formula & space group & system & theory & remark & result & experiment \\
\hline
ZnS & No. 156 & Ca_Zn center (site 1 of 8), 1 of 24 replaced & vdW-DF2 & - & theoretical widest DOS gap near the Fermi level EF 2.046 eV; theoretical HOMO-LUMO gap 2.046 eV & undoped ZnS (β (cubic)): band gap = 3.6 eV (direct) \\
ScAgP2O7 & C2 & neutral P vacancy, 33-atom cell & HSE06 hybrid DFT & - & theoretical widest DOS gap near the Fermi level EF 2.123 eV; theoretical HOMO-LUMO gap 1.641 eV; cell spin magnetic moment 3 Bohr magnetons; maximum local spin moment 0.674 Bohr magnetons & - \\
MnGaAlO4 & No. 63 & neutral Ga_Mn center, calculated in a cell of 28 atoms & HSE06 hybrid DFT & not the ground state; doubtful: the moment doesn't fit the electron count, so bands are partly filled on this k-mesh & theoretical widest DOS gap near the Fermi level EF 1.883 eV; theoretical HOMO-LUMO gap 0.000 eV; cell spin magnetic moment 15 Bohr magnetons; maximum local spin moment 4.450 Bohr magnetons & - \\
InSiTe3 & No. 162 & Ru_Si center, 1 of 6 replaced & HSE06+D3(BJ) & - & theoretical widest DOS gap near the Fermi level EF 0.461 eV; theoretical HOMO-LUMO gap 0.461 eV & - \\
Ag2HgO4 & No. 88 & neutral V_Ag center, calculated in a cell of 28 atoms & HSE06 hybrid DFT & doubtful & theoretical widest DOS gap near the Fermi level EF 0.749 eV & - \\
orthorhombic SiS2 & - & - & SCAN & - & theoretical widest DOS gap near the Fermi level EF 3.119 eV; theoretical HOMO-LUMO gap 3.119 eV & - \\
ordered In0.875Ga0.125As & No. 8 & Cd_In center (site 4 of 5), 7.14% Cd substitution & HSE06 hybrid DFT & - & theoretical widest DOS gap near the Fermi level EF 0.289 eV; theoretical HOMO-LUMO gap 0.000 eV & - \\
C3Se2Cl4 & P21/m & - & HSE06+D3(BJ) & - & theoretical widest DOS gap near the Fermi level EF 2.533 eV; theoretical HOMO-LUMO gap 2.533 eV & - \\
TlSnCl3 & No. 161 & - & r2SCAN meta-GGA & doubtful: it relaxed to a cell whose proportions differ from the given one's by over 8% & theoretical widest DOS gap near the Fermi level EF 3.666 eV; theoretical HOMO-LUMO gap 3.666 eV & - \\
K2LiGaAs2 & No. 64 & Cd_Ga center, 1 of 4 replaced & r2SCAN+rVV10 & - & theoretical widest DOS gap near the Fermi level EF 1.281 eV; theoretical HOMO-LUMO gap 0.000 eV & - \\
FeSi-type RuSi & No. 198 & Pt_Si center, 1 of 16 replaced & HSE06 hybrid DFT & - & theoretical widest DOS gap near the Fermi level EF 0.207 eV; theoretical HOMO-LUMO gap 0.207 eV & undoped RuSi (P213): band gap = 0.26 eV (electrical transport) \\
Rb2ReFCl5 & No. 107 & - & B3LYP & - & theoretical widest DOS gap near the Fermi level EF 2.837 eV; theoretical HOMO-LUMO gap 2.837 eV; maximum local spin moment 1.632 Bohr magnetons & - \\
AgAl3As2Se2 & No. 115 & P_Se center, 1 of 8 replaced & DFT-LDA & - & theoretical widest DOS gap near the Fermi level EF 0.655 eV; theoretical HOMO-LUMO gap 0.000 eV & - \\
ordered Ga0.75Al0.25Sb & No. 38 & Sn_Sb center (next to 4 Ga), 1 of 16 replaced & r2SCAN meta-GGA & - & theoretical widest DOS gap near the Fermi level EF 0.522 eV; theoretical HOMO-LUMO gap 0.000 eV & - \\
A-Gd2O3 & - & N_O center (6-fold site), 1 of 18 replaced & HSE06 hybrid DFT & doubtful & theoretical widest DOS gap near the Fermi level EF 2.521 eV; theoretical HOMO-LUMO gap 1.717 eV; cell spin magnetic moment 83 Bohr magnetons; maximum local spin moment 6.844 Bohr magnetons & undoped Gd2O3 (Ia-3): band gap = 5.4 eV (at an unstated temperature) \\
MgPt3O8 & R-3m & neutral Cu interstitial, 48-atom cell & HSE06+D3(BJ) & doubtful: the cells may be in different spin or electronic states, so their differences needn't come from the stated change & theoretical widest DOS gap near the Fermi level EF 1.394 eV & - \\